## tetragonal Cu3AsS4
PET-OMAD-S (machine-learned potential) results
elastic stiffness constant C44: 41.65 GPa
Poisson's ratio (Voigt–Reuss–Hill average): 0.343
polycrystalline P-wave velocity: 5.122 km/s
polycrystalline transverse sound velocity: 2.503 km/s
θD from the mean sound velocity: 320.7 K
experiment: Cu3AsS4 (phase not stated): longitudinal speed of sound 5.5 km/s (298 K, ultrasound), transverse speed of sound 3.3 km/s (298 K, ultrasound)

## InGa3Al3Sb7 in R3m
PET-OMat-S+D3(BJ) (machine-learned potential) results
elastic stiffness constant C44: 23.47 GPa
Poisson's ratio (Voigt–Reuss–Hill average): 0.275
theoretical Vickers hardness (Hv, empirical model): 3.974 GPa
polycrystalline P-wave velocity: 4.119 km/s
polycrystalline transverse sound velocity: 2.293 km/s
θD from the mean sound velocity: 245.2 K

## In2GaAl2As5 in I-4m2, fixed In2GaAl2Sb5 cell
PET-OMAD-S (machine-learned potential) results
elastic stiffness constant C44: 27.27 GPa
Poisson's ratio (Voigt–Reuss–Hill average): 0.060
polycrystalline P-wave velocity: 3.691 km/s
polycrystalline transverse sound velocity: 2.525 km/s
θD from the mean sound velocity: 260.4 K

## wurtzite InAs in P63mc
PET-OMat-S+D3(BJ) (machine-learned potential) results
elastic stiffness constant C44: 20.99 GPa
Poisson's ratio (Voigt–Reuss–Hill average): 0.298
theoretical Vickers hardness (Hv, empirical model): 3.718 GPa
polycrystalline P-wave velocity: 3.940 km/s
polycrystalline transverse sound velocity: 2.115 km/s
θD from the mean sound velocity: 229.9 K
experiment: InAs (F-43m): Poisson's ratio 0.282 (isotropic average of measured elastic constants), Vickers hardness 350 kgf/mm² (single crystal, 298 K, approximate, weakly orientation dependent), longitudinal speed of sound 4.2 km/s, transverse speed of sound 2.35 km/s; InAs (sphalerite, F-43m): Debye temperature 249 K

## InGa2Al3As6 in P3m1
PET-OMat-S (machine-learned potential) results
elastic stiffness constant C44: 30.19 GPa
Poisson's ratio (Voigt–Reuss–Hill average): 0.257
theoretical Vickers hardness (Hv, empirical model): 5.322 GPa
polycrystalline P-wave velocity: 4.937 km/s
polycrystalline transverse sound velocity: 2.825 km/s
θD from the mean sound velocity: 321.4 K

## Y2Sn in P4/nmm
DFT-PBEsol results
elastic stiffness constant C44: 34.00 GPa
Poisson's ratio (Voigt–Reuss–Hill average): 0.246
polycrystalline P-wave velocity: 4.357 km/s
polycrystalline transverse sound velocity: 2.529 km/s
θD from the mean sound velocity: 275.4 K

## CdRuNi2C in P4/mmm
MACE-MPA-0 (machine-learned potential) results
elastic stiffness constant C44: 45.37 GPa
Poisson's ratio (Voigt–Reuss–Hill average): 0.331
polycrystalline P-wave velocity: 5.065 km/s
polycrystalline transverse sound velocity: 2.545 km/s
θD from the mean sound velocity: 368.4 K

## Ba3CoV2O9 in P-3m1
PET-OMat-S (machine-learned potential) results
elastic stiffness constant C44: 55.78 GPa
Poisson's ratio (Voigt–Reuss–Hill average): 0.273
polycrystalline P-wave velocity: 5.994 km/s
polycrystalline transverse sound velocity: 3.351 km/s
θD from the mean sound velocity: 471.7 K

## Mg2LaTaO6 in R3
MACE-MPA-0 (machine-learned potential) results
elastic stiffness constant C44: 51.48 GPa
Poisson's ratio (Voigt–Reuss–Hill average): 0.289
polycrystalline P-wave velocity: 5.607 km/s
polycrystalline transverse sound velocity: 3.055 km/s
θD from the mean sound velocity: 437.1 K

## Ba2TaPbO6 in P4/mmm
MACE-MPA-0 (machine-learned potential) results
elastic stiffness constant C44: 40.30 GPa
Poisson's ratio (Voigt–Reuss–Hill average): 0.289
polycrystalline P-wave velocity: 4.908 km/s
polycrystalline transverse sound velocity: 2.672 km/s
θD from the mean sound velocity: 351.0 K

## Y8AsP3Sb4 in I4/mmm
PET-OMat-S (machine-learned potential) results
elastic stiffness constant C44: 27.88 GPa
Poisson's ratio (Voigt–Reuss–Hill average): 0.249
polycrystalline P-wave velocity: 4.807 km/s
polycrystalline transverse sound velocity: 2.779 km/s
θD from the mean sound velocity: 307.3 K

## In5AlP5Bi in P3m1
PET-OMAD-S (machine-learned potential) results
elastic stiffness constant C44: 18.78 GPa
Poisson's ratio (Voigt–Reuss–Hill average): 0.334
polycrystalline P-wave velocity: 4.182 km/s
polycrystalline transverse sound velocity: 2.090 km/s
θD from the mean sound velocity: 235.1 K

## LaRhZn in P-62m
SevenNet-0 (machine-learned potential) results
elastic stiffness constant C44: 20.55 GPa
Poisson's ratio (Voigt–Reuss–Hill average): 0.412
polycrystalline P-wave velocity: 3.605 km/s
polycrystalline transverse sound velocity: 1.394 km/s
θD from the mean sound velocity: 170.4 K

## TaMoNi12Ga2 in I4/mmm
MACE-MPA-0 (machine-learned potential) results
elastic stiffness constant C44: 125.1 GPa
Poisson's ratio (Voigt–Reuss–Hill average): 0.296
polycrystalline P-wave velocity: 5.754 km/s
polycrystalline transverse sound velocity: 3.095 km/s
θD from the mean sound velocity: 452.6 K

## CaLa2O4 in Fd-3m
DFT-r2SCAN results
elastic stiffness constant C44: 41.31 GPa
Poisson's ratio (Voigt–Reuss–Hill average): 0.329
polycrystalline P-wave velocity: 5.468 km/s
polycrystalline transverse sound velocity: 2.759 km/s
θD from the mean sound velocity: 347.4 K

## ScCu2O4 in I41/a
MACE-MPA-0 (machine-learned potential) results
elastic stiffness constant C44: 52.71 GPa
Poisson's ratio (Voigt–Reuss–Hill average): 0.336
polycrystalline P-wave velocity: 6.758 km/s
polycrystalline transverse sound velocity: 3.361 km/s
θD from the mean sound velocity: 518.2 K